DFT results

## Rh7In3 in P21/m, No. 11
DFT (r2SCAN) results
shear modulus: 66 GPa
Young's modulus: 179 GPa

## V3MoO6 in R-3
r2SCAN+U results
volume: 11 Å³/atom

## LiLa2S3 in Pnma, No. 62
DFT (r2SCAN) results
density: 4.76 g/cm³
energy above competing phases: 8 meV/atom
cohesive energy: 5.29 eV/atom
states at Fermi level: 0.25 per eV per atom

## PbCu2O2 in C2/c, No. 15
hybrid DFT (HSE06) results
theoretical least direct gap: 1.66 eV
theoretical band gap with spin-orbit coupling: 1.38 eV
measured: band gap 1.7 eV (powder, optical measurement)

## ZnTe in P6422, interstitial Ag
the study of a defect (r2SCAN+rVV10, against HSE06's band edges) results
defect's formation energy in mid-gap, under the growth that favours it: 1.03 eV
interstitial's formation energy in mid-gap, from its element: 1.03 eV

## Pd3InSb2 in Cmcm, No. 63
DFT (r2SCAN) results
theoretical band gap: 0.0 eV

## SrMg3Ga2 in C2/m, No. 12, (51-2) slab
DFT (r2SCAN) results
work function: 3.6 eV

## TiOF in P21/c, No. 14
DFT (r2SCAN) results
shear modulus: 58 GPa
Young's modulus: 154 GPa

## MgAl2Te4 in I-4, No. 82
DFT (r2SCAN) results
energy of formation: -0.7 eV/atom

## Tb2PdAl4Ge2 in I4/mmm
DFT (r2SCAN) results
shear modulus: 59 GPa
Young's modulus: 146 GPa

## Hg11Cd12FeO24 in C2/m
r2SCANh results
energy of formation: -0.9 eV/atom

## Ta4MoFe in P4/mmm, No. 123, (110) slab, slab: large
RPBE results
adsorption energy of N by RPBE: -2.56 eV

## Cr3RhN in Pm-3m, No. 221, compare: mixture
BEEF-vdW against the same mixture relaxed again results
energy in BEEF-vdW above the mixture of its competing phases: -30 meV per atom

## Fe2Co2Ge in R-3m, No. 166
DFT (r2SCAN) results
largest atomic moment: 2.85 μB
magnetisation: 1.73 T
size of the spin polarisation at Fermi level: 25 %
lead of parallel spins over the best other order: 134 meV per magnetic atom

## K2MgNiF6 in Fm-3m, No. 225
r2SCAN+U results
volume: 13 Å³/atom

## UMn4Al8 in I4/mmm, (110) surface
DFT (r2SCAN) results
surface energy: 1.8 J/m2

## Ni2VTe3 in P21/m, No. 11
r2SCAN+rVV10 results
energy of formation: -0.3 eV/atom

## InGa2Sb3 in Cc, (010) surface
DFT (r2SCAN) results
adsorption energy of whole CH4 in r2SCAN: -0.09 eV

## Cs2GeTe3 in Cmc21
hybrid DFT (HSE06) results
theoretical band gap: 1.9 eV

## SrPb3S4 in R-3m, No. 166
optB86b-vdW results
energy of formation: -1.0 eV/atom

## Cs3Sr2F7 in I4/mmm
r2SCAN, of the electrons alone, at long wavelengths results
refractive index: 1.470
birefringence: 0.008

## perovskite SrFeO3, (100) slab
DFT (r2SCAN) results
remark: on the FeO2 side of (100), N next to Fe, H to O
energy of NH3's fragments side by side in r2SCAN: -0.52 eV

## PuIn4 in Imma, No. 74
DFT (r2SCAN) results
bulk modulus: 55 GPa

## Th5Pb4 in P63/mcm, No. 193, (10-10) slab
DFT (r2SCAN) results
adsorption energy of whole NH3 in r2SCAN: -1.07 eV